perovskite BaS₃Zr
functional: vdW-DF-cx
average volume per atom: 24.4 Å³/atom

rock-salt LaN in Fm-3m
functional: PBE+D3
average volume per atom: 18.3 Å³/atom
lab value: volume 18.62 Å³/atom (diffraction)

As₃Ir in Im3̄, no. 204
functional: RPBE
average volume per atom: 20.1 Å³/atom
lab value: volume 18.97 Å³/atom (diffraction)

As₂Zn₃ in P4₂/nmc, no. 137
functional: PBE+D3
average volume per atom: 20.1 Å³/atom
lab value: volume 20.33 Å³/atom (diffraction)

benitoite-type BaO₉Si₃Ti
functional: GGA-PBE
average volume per atom: 13.8 Å³/atom
lab value: volume 13.31 Å³/atom (diffraction)

CsCl-type TmCd in Pm-3m
functional: GGA-PBE
average volume per atom: 25.3 Å³/atom
lab value: volume 24.21 Å³/atom (diffraction)

BeBr₂ in Ibam, no. 72
functional: r²SCAN
average volume per atom: 28.7 Å³/atom
lab value: volume 26.77 Å³/atom (diffraction)

Heusler Ru2HfSn in Fm-3m
functional: PET-OMat (a learned potential that was trained on PBE), at its own relaxed structure and not DFT's
average volume per atom: 16.7 Å³/atom

thenardite-type Ag₂O₄S
functional: B3LYP
average volume per atom: 14.8 Å³/atom
lab value: volume 13.40 Å³/atom (diffraction)

Cr₂O₈Sr₃ in R3̄m, no. 166
functional: GGA-PBE
average volume per atom: 14.3 Å³/atom
lab value: volume 13.89 Å³/atom (diffraction)

vacancy-ordered double perovskite Cs₂I₆Te
functional: GGA-PBEsol
average volume per atom: 43.4 Å³/atom

SrMn2As2 in P-3m1
functional: SCAN
average volume per atom: 22.8 Å³/atom

As₂GeMn in I4̄2d, no. 122
functional: revTPSS
average volume per atom: 23.0 Å³/atom

C-type O₃Sc₂
functional: LDA
average volume per atom: 11.4 Å³/atom
lab value: volume 11.80 Å³/atom (diffraction)

tetragonal KO2 in I4/mmm
functional: PBE+D3
average volume per atom: 16.9 Å³/atom
lab value: volume 18.16 Å³/atom (diffraction)

D024 HfPd3 in P63/mmc
functional: rVV10
average volume per atom: 16.5 Å³/atom
lab value: volume 15.57 Å³/atom (diffraction)

rock-salt ClRb in Fm3̄m, no. 225
functional: HSE06+D3
average volume per atom: 34.4 Å³/atom
lab value: volume 35.60 Å³/atom (diffraction)

Cs2HgCl4 in Pnma
functional: AM05
average volume per atom: 38.9 Å³/atom
lab value: volume 35.38 Å³/atom (diffraction)

I₂Mo in Cmce, no. 64
functional: HSE06+D3
average volume per atom: 32.3 Å³/atom
lab value: volume 34.64 Å³/atom (diffraction)

B₃KO₉Zn₄ in P2/c, no. 13
functional: RPBE
average volume per atom: 13.9 Å³/atom
lab value: volume 12.70 Å³/atom (diffraction)

eulytite (Bi₄O₁₂Si₃)
functional: vdW-DF-cx
average volume per atom: 14.3 Å³/atom
lab value: volume 14.38 Å³/atom (diffraction)

FeB-type LaSi
functional: r2SCAN+D3
average volume per atom: 25.5 Å³/atom
lab value: volume 25.16 Å³/atom (diffraction)

scheelite-type O₄PbW in I4₁/a, no. 88
functional: BEEF-vdW
average volume per atom: 16.0 Å³/atom
lab value: volume 15.28 Å³/atom (diffraction)

MnSn2 in I4/mcm
functional: r²SCAN
average volume per atom: 21.1 Å³/atom
lab value: volume 19.94 Å³/atom (157 K, diffraction)